First-principles data

| Compound | Space group | Case | Method | Computed band gap [eV] | measured |
|---|---|---|---|---|---|
| K4Pu3ZrTe8 | R-3m | - | HSE06 hybrid DFT | 0.44 | - |
| Ga2Cu2SeS3 | C2 | - | GW (G₀W₀@r²SCAN) | 1.93 | CuGaS1.5Se0.5 (alloy, I-42d): optical gap 2.14 eV (temperature not clearly stated, probably 77 K, absorption) |
| BaGaCr2O8 | P-3 | - | HSE06 hybrid DFT | 0.60 | - |
| CrAlLa3S7 | P21 | - | HSE06 hybrid DFT | 2.07 | - |
| HgNaCs2F6 | Fm-3m | - | HSE06 hybrid DFT | 0.71 | - |
| FeSrF6 | R-3m | - | HSE06 hybrid DFT | 0.91 | - |
| AgSrF6 | R-3m | - | HSE06 hybrid DFT | 0.29 | - |
| wakefieldite (VYO4) | - | on the r2SCAN structure | G₀W₀@HSE06 | 5.30 | band gap 3.7 eV (phosphor host, Eu activated) |
| cubic InAgCs2Cl6 | - | on the r2SCAN+rVV10 structure | G₀W₀@PBE | 3.01 | - |
| SrCuAs | P63/mmc | - | GW (G₀W₀@HSE06) | 0.84 | - |
| Zn2Cu2Ba3As4 | P-3m1 | - | GW (G₀W₀@HSE06) | 0.65 | - |
| HfU2Na3N6 | C2/m | - | HSE06 hybrid DFT | 2.19 | - |
| Ca4V2O9 | P-3c1 | - | GW (G₀W₀@r²SCAN) | 3.72 | - |
| Pu2ThCs3Se6 | C2/m | - | HSE06 hybrid DFT | 0.34 | - |
| pyrite FeS2 | Pa-3 | on the r2SCAN structure | G₀W₀@r²SCAN | 1.02 | - |
| Sr4AsSe2 | Cmcm | - | HSE06 hybrid DFT | 0.62 | - |
| LaSeF | P63/mmc | - | GW (G₀W₀@r²SCAN) | 3.18 | band gap 2.81 eV (powder, diffuse reflectance) |
| Au3Cs8Br4 | C2/m | - | HSE06 hybrid DFT | 0.38 | - |
| Fe2NiKCl8 | C2/m | - | HSE06 hybrid DFT | 0.55 | - |
| BaV2O6·H2O | P212121 | on the r2SCAN structure | G₀W₀@r²SCAN, plus r²SCAN's shift by spin-orbit coupling | 5.38 | - |
| chalcopyrite GaCuTe2 | I-42d | - | GW (G₀W₀@r²SCAN) | 1.41 | band gap 1.23 eV (chalcopyrite) |
| Ba0.312Sr2.688GeO | Pnma | random alloy | HSE06 hybrid DFT | 0.68 | - |
| Cd4ZnO5 | I4 | - | GW (G₀W₀@HSE06) | 1.60 | Cd0.8Zn0.2O (alloy, Fm-3m): optical gap 2.52 eV (film, Optical gap) |
| EuMn2O8 | P-3m1 | - | HSE06 hybrid DFT | 0.21 | - |